Calculated properties

1. Sn₁₆TeS₃₁ (space group R3m): r²SCANh cell volume per atom 23.8 Å³ per atom
2. Lu₆YIn₅O₁₈ (space group Cm): r²SCANh cell volume per atom 13.6 Å³ per atom
3. Cd4Te3S (space group P-43m): r²SCAN+rVV10 cell volume per atom 32.0 Å³ per atom
4. CoIn24As7Te24 (space group P1): r²SCAN+rVV10 cell volume per atom 33.4 Å³ per atom
5. LiNb7O12 (space group P21/c): DFT (r2SCAN) cell volume per atom 12.6 Å³ per atom
6. Mo₃₂OS₆₃ (space group P3m1): r²SCAN+rVV10 cell volume per atom 18.0 Å³ per atom
7. Ti₂Si₂O₇ (space group C2/m): r²SCAN+U cell volume per atom 11.1 Å³ per atom
8. BaTa₆O₁₆ (space group Cm): DFT (r2SCAN) cell volume per atom 13.1 Å³ per atom
9. BaSr₇Ti₈O₂₄ (space group Pm-3m): DFT (r2SCAN) cell volume per atom 12.0 Å³ per atom
10. Y₄C₂Cl₅ (space group C2/m): r²SCAN+rVV10 cell volume per atom 21.7 Å³ per atom
11. Co₄In₃Sn (space group R-3m): DFT (r2SCAN) cell volume per atom 15.0 Å³ per atom
12. Mg11Mn2O13 (space group Immm): hybrid DFT (HSE06) cell volume per atom 9.5 Å³ per atom
13. Sc₂CuSi (space group P2₁/m): DFT (r2SCAN) cell volume per atom 18.0 Å³ per atom
14. PrCuSe₂ (space group P2₁/c): DFT (r2SCAN) cell volume per atom 22.9 Å³ per atom [lab value: volume = 22.32 Å³/atom (diffraction)]
15. o-LuFeO₃: DFT (r2SCAN) cell volume per atom 10.9 Å³ per atom [lab value: volume = 10.94 Å³/atom (diffraction)]
16. pyrolusite (manganese dioxide): DFT (r2SCAN) cell volume per atom 9.2 Å³ per atom [lab value: volume = 9.26 Å³/atom (diffraction)]